Computed values

PBEsol run on SeTeZn2 (R3m), uniaxial strain ε = -2% along [0001] finished: theoretical band gap = 0.58 eV; vs experimental value: unstrained ZnSe0.5Te0.5 (alloy, F-43m): band gap 2.12 eV
PBEsol run on InNi3 (I4/mmm) finished: theoretical band gap = 0.00 eV; vs experimental value: InNi3 (P63/mmc): band gap 0 eV (a metal, no gap)
HSE06@PBE run on sodium hydroxide (Pbcm), under biaxial strain of +1.5% in the (010) plane, other dimensions fixed finished: theoretical band gap = 5.07 eV
PBE run on LaPbAlNbO6 (F-43m), +2% biaxial strain in the (111) plane finished: theoretical band gap = 0.00 eV
WC run on Ge2SSe (P21/m) finished: theoretical band gap = 0.89 eV; vs experimental value: Ge2SSe (alloy, Pnma): band gap 1.28 eV (optical absorption)
PBEsol run on Cd3S2Se (P-3m1), under biaxial strain of +1% in the (10-10) plane finished: theoretical band gap = 0.00 eV
revTPSS run on Co2NiRu (Cmmm) finished: theoretical band gap = 0.00 eV
r2SCAN run on Mn3NSn (P-4m2) finished: theoretical band gap = 0.00 eV
HSE06 run on GaP4Sb3 (Cm), using the In3GaP4 cell parameters finished: theoretical band gap = 0.00 eV
PBE run on chalcopyrite lithium indium selenide (I-42d) finished: theoretical band gap = 1.57 eV; vs experimental value: LiInSe2 (Pna21): band gap 2.86 eV
PW91 run on InAlN2 (P3m1) finished: theoretical band gap = 1.07 eV; vs experimental value: Al0.5In0.5N (alloy, wurtzite, P63mc): optical gap 2.56 eV (film, sputtered on sapphire, degenerate n-type 10^20-10^21 cm-3, Burstein-Moss shifted)
HSEsol run on CsLiMn3O6 (C2) finished: theoretical band gap = 2.86 eV